Computed values

[r2SCAN+rVV10] Bi₂GeTe₄ (space group R3m, #160): volume = 32.6 Å³/atom; vs experimental value: Bi2GeTe4 (R-3m): volume = 29.61 Å³/atom (diffraction)
[r2SCAN] Ca3PI3 (space group I4132): volume = 33.9 Å³/atom; vs experimental value: volume = 33.35 Å³/atom (diffraction)
[r2SCAN] LiSO3F (space group C2/m): volume = 13.0 Å³/atom; vs experimental value: volume = 13.50 Å³/atom (diffraction)
[r2SCAN+rVV10] Ta₂Cr₃Si (space group P6₃/mmc, #194): volume = 13.5 Å³/atom